Calculated properties

Ac2BiRb3S6 (No. 12)
functional: r²SCAN+rVV10 shifted to the HSE06 gap
refractive index along c* at a wavelength of 589 nm: 2.27
refractive index along the a axis at 589 nm: 2.43
nb(589 nm): 2.43

C12H10F3N3O (No. 2)
functional: r²SCAN+rVV10
shortest H–N distance: 1.02 Å
shortest C–H distance: 1.08 Å
shortest C–N distance: 1.15 Å
shortest C–O distance: 1.23 Å
shortest C–F distance: 1.34 Å
closest C–C contact distance: 1.38 Å

ErGeMn (No. 62)
functional: r2SCAN
mean interband ε″ (800–2500 nm): 24

C2TbW (No. 62)
functional: r2SCAN
reflectivity at 450 nm: 44 %
reflectivity at 550 nm: 46 %
reflectivity at 633 nm: 49 %
reflectivity at 650 nm: 49 %

TcTiW (No. 63)
functional: r2SCAN
mean atomic volume: 15.2 Å3/atom

HfSnTi2 (No. 63)
functional: r2SCAN
Hf 5d projected DOS at the Fermi level (states/eV per Hf atom): 0.19
Ti 3d projected DOS at the Fermi level (states/eV per Ti atom): 0.56
Sn 5s projected DOS at the Fermi level (states/eV per Sn atom): 0.003
Sn 5p projected DOS at the Fermi level (states/eV per Sn atom): 0.044

C4Hf2Ti3 (No. 12)
functional: r2SCAN
elastic constant C11: 395 GPa
elastic constant C12: 84.2 GPa
elastic constant C13: 120 GPa
elastic constant C22: 439 GPa
elastic constant C23: 86.7 GPa
elastic constant C33: 413 GPa

FeCo5Pt6 (Immm)
functional: r2SCAN
3d orbital population per Fe atom (occupied states): 6.5
mean energy of the filled iron 3d states measured from the Fermi level: -3.67 eV
3d orbital population per Co atom (occupied states): 7.6
mean energy of the filled cobalt 3d states measured from the Fermi level: -2.73 eV
5d orbital population per Pt atom (occupied states): 9.0
mean energy of the filled platinum 5d states measured from the Fermi level: -3.79 eV

Be3LuNi2 (No. 191)
functional: r2SCAN
calculated band gap: 0.00 eV

F2HgNi (No. 43)
functional: r²SCAN+U
hole effective mass along the b axis: 0.30 m_0
mh* along a: 0.34 m_0
effective mass of holes in the c direction: 0.65 m_0

CuNb2O6 (C2/m)
functional: r²SCAN shifted to the HSE06 gap
nb(589 nm): 2.06
n at 589 nm along the indicatrix axis 4° from the crystallographic c axis: 2.10
589 nm index of refraction with vibration direction approximately normal to (100): 2.23

C13H12O5 (No. 4)
functional: r²SCAN+rVV10 shifted to the HSE06 gap
nb(589 nm): 1.72
RI (589 nm, ⊥ bc plane): 1.75
refractive index along the c axis at 589 nm: 1.77

BiK4Na2P (No. 187)
functional: r²SCAN+rVV10
3p orbital population per K atom (occupied states): 6.0
DOS-weighted average of E − E_VBM over occupied K 3p states: -14.91 eV
6s orbital population per Bi atom (occupied states): 1.8
DOS-weighted average of E − E_VBM over occupied Bi 6s states: -9.29 eV
6p orbital population per Bi atom (occupied states): 4.8
DOS-weighted average of E − E_VBM over occupied Bi 6p states: -0.67 eV

CdNpTiO6 (P-31c)
functional: r²SCAN+U
valence band edge splitting ΔEv between spin channels: 0.10 eV
energy separation between the spin-up and spin-down conduction band minima: 0.15 eV

SnNb2O6 (R3m)
functional: GW (G0W0 from r²SCAN)
calculated lowest direct bandgap: 3.70 eV
quasiparticle renormalization factor Z at the VBM: 0.77
CBM quasiparticle weight Z: 0.78
calculated Eg (with SOC): 3.68 eV
calculated lowest direct energy gap with spin–orbit effects: 3.68 eV
observed: SnNb2O6 (C2/c): band gap = 2.4 eV

AlLa2Pd (No. 160)
functional: r2SCAN
mean atomic volume: 25.4 Å3/atom